[rev-vdW-DF2] Cu2MoSe4 [I-42m]: frequency of the lowest Γ-point optical mode (negative values denote imaginary frequencies) = 73.62 1/cm
[DFT (PBEsol)] Sn3SeTe2 [I4/mmm]: volume per atom = 29.5 Å³ per atom
[HSE06 hybrid DFT] V5ReRu4 [P4/mmm]: calculated VBM–CBM gap = 0.00 eV
[vdW-DF] ScHfIrCo [F-43m]: electronic density of states near the Fermi level (within about 0.2 eV) = 0.615 states/eV per atom, average electron speed at the Fermi level = 3.723 10⁵ m/s, spin polarization near the Fermi level = 7.10 %, highest spin magnetic moment among all atomic sites = 0.860 μ_B
[RPA@r2SCAN] AgInS2 [R-3m]: formation energy per atom = -0.59 eV per atom
[r2SCAN meta-GGA] SrCuO6I [P-31c], -2% biaxial strain parallel to (0001): calculated VBM–CBM gap = 0.00 eV
[DFT (PBEsol)] In6PBi2Sb3 [Cm]: electronic density of states near the Fermi level (within about 0.4 eV) = 0.102 states/eV per atom
[r2SCAN+D3(BJ)] MoTe2 [P21/m], at 2 gigapascals: volume per atom = 24.4 Å³ per atom; vs expt.: MoTe2 (P63/mmc) at ambient pressure: volume = 24.96 Å³/atom (diffraction)
[vdW-DF-cx] TaMo2Ni [R-3m] (remark: doubtful: it includes the strain energy of another functional's geometry): formation energy per atom = 0.28 eV per atom
[vdW-DF3-opt1] rhombohedral graphite (C) [R-3m], at 2 gigapascals: volume per atom = 8.3 Å³ per atom; vs expt.: C (R-3m) at ambient pressure: volume = 8.74 Å³/atom (diffraction)
[DFT (PBEsol)] GaAl5As6 [Pmm2] (remark: without LO-TO splitting): ω_max(Γ) = 378 1/cm
[r2SCAN meta-GGA] Ir3Pb4 [R-3m]: formation energy per atom = 0.16 eV per atom
[HSE06+D3] CSe2 [R-3c], at 1 gigapascals: volume per atom = 28.5 Å³ per atom
[r2SCAN meta-GGA] MnPd4Cu3Ni [Fmm2], at 6 gigapascals: electronic density of states near the Fermi level (within about 0.2 eV) = 0.451 states/eV per atom, spin polarization near the Fermi level = -35.31 %, highest spin magnetic moment among all atomic sites = 3.957 μ_B
[DFT (PBEsol)] phase III Na2SO4: calculated VBM–CBM gap = 5.07 eV
[DFT (PBEsol)] GdY3Sc4O12 [Pm]: formation energy per atom = -3.63 eV per atom
[HSE06+D3(BJ)] C3H12InN [R3m]: calculated VBM–CBM gap = 5.72 eV
[PBEsol+SOC] Ni4Pd3 [I4/mmm]: electronic density of states near the Fermi level (within about 0.2 eV) = 1.513 states/eV per atom, highest spin magnetic moment among all atomic sites = 0.724 μ_B, maximum on-site orbital magnetic moment (absolute value) = 0.061 μ_B
[rev-vdW-DF2] Au2CoSn [F-43m]: electronic density of states near the Fermi level (within about 0.2 eV) = 0.864 states/eV per atom, average electron speed at the Fermi level = 3.513 10⁵ m/s, spin polarization near the Fermi level = -51.37 %, highest spin magnetic moment among all atomic sites = 1.242 μ_B
[r2SCAN meta-GGA] hexagonal delafossite YCuO2: calculated Eg (direct) = 3.058 eV
[HSE06 hybrid DFT] Ba2TiSnO6 [P4/mmm], +3.6% shear, axes [001] and [110]: electron band mass = 0.38 m_e
[r2SCAN+D3(BJ)] Sc2GeAt2 [R-3m]: volume per atom = 29.7 Å³ per atom
[SevenNet-0 (machine-learned potential)] Ca3SiO5 [I4/mcm]: compression modulus = 95 GPa
[DFT (PBEsol)] TiNiGe [P-62m]: electronic density of states near the Fermi level (within about 0.2 eV) = 0.669 states/eV per atom